Computed values

B₂Na₆SSe₅ [P1] by DFT-PBEsol => mean atomic volume 22.8 A^3/atom
O₂Si [Pna2₁] by MACE-MPA-0 (machine-learned potential) => mean atomic volume 15.7 A^3/atom; vs lab value: O2Si (P3221): volume = 12.58 Å³/atom (298 K, diffraction)
MoS₃Se₃W₂ [Cm] by rev-vdW-DF2 => mean atomic volume 19.6 A^3/atom
C₂MoTa [P6̄m2] by MACE-MPA-0 (machine-learned potential) => mean atomic volume 11.0 A^3/atom
AlLiO₂ [P4₁2₁2] by PET-OMAD-S (machine-learned potential) => mean atomic volume 10.5 A^3/atom; vs lab value: volume = 10.43 Å³/atom (345 K, diffraction)
ilmenite-type NiO₃Ti by MACE-MPA-0 (machine-learned potential) => mean atomic volume 10.4 A^3/atom; vs lab value: volume = 10.11 Å³/atom (diffraction)
BNbSiZr [R3m] by DFT-PBE => mean atomic volume 15.7 A^3/atom
In6Se5S [Cm] by PBE+D3(BJ) => mean atomic volume 28.8 A^3/atom
Mg₃Se₄Zn [Cmmm] by DFT-PBEsol => mean atomic volume 19.8 A^3/atom
Co4C [Pm-3m] by PET-OMat-S (machine-learned potential) => mean atomic volume 10.2 A^3/atom
3C-SiC [F-43m] by DFT-r2SCAN => mean atomic volume 10.4 A^3/atom; vs lab value: volume = 10.35 Å³/atom (diffraction)
MoWCSi [P31m] by DFT-PBEsol => mean atomic volume 12.4 A^3/atom
zircon-type O₄PSc by DFT (LDA) => mean atomic volume 10.2 A^3/atom; vs lab value: volume = 10.43 Å³/atom (diffraction)
MoFeAl [I4mm] by EAM (force field) => mean atomic volume 14.4 A^3/atom
NbW2 [Cmmm] by DFT-PBE => mean atomic volume 16.7 A^3/atom
romarchite (OSn) by PBE+D3 => mean atomic volume 18.4 A^3/atom; vs lab value: volume = 17.48 Å³/atom (diffraction)
K₃NaO₆Se₂ [P3̄] by WC => mean atomic volume 17.2 A^3/atom
Ni₃Pd [Pmmm] by DFT-PBEsol => mean atomic volume 11.5 A^3/atom
Cd₄MgSe₅ [I4̄m2] by MACE-MPA-0 (machine-learned potential) => mean atomic volume 29.6 A^3/atom
SSe₇Sn₄ [R3m] by DFT-PBEsol => mean atomic volume 26.0 A^3/atom
HfTiNi2Sn2 [Pmn21] by DFT-PBE => mean atomic volume 18.4 A^3/atom
wurtzite TeZn [P6₃mc] by MACE-MPA-0 (machine-learned potential) => mean atomic volume 29.9 A^3/atom; vs lab value: volume = 27.59 Å³/atom (diffraction)
fcc Ni by DFT-PBE => mean atomic volume 10.9 A^3/atom; vs lab value: volume = 10.94 Å³/atom (diffraction)
N₂TaW [P3m1] by DFT (LDA) => mean atomic volume 12.1 A^3/atom
GePbSn₄Te₆ [C2/m] by DFT (LDA) => mean atomic volume 29.9 A^3/atom
Ge₂NiRu [P2₁] by SevenNet-l3i5 (machine-learned potential) => mean atomic volume 14.0 A^3/atom
GeO₈Si₂Sn [C2] by DFT-PBEsol => mean atomic volume 15.4 A^3/atom
Fe2CoNi [P4/mmm] by DFT-PBE => mean atomic volume 11.6 A^3/atom
Na4Br3F [Pm-3m] by DFT-PBE => mean atomic volume 24.7 A^3/atom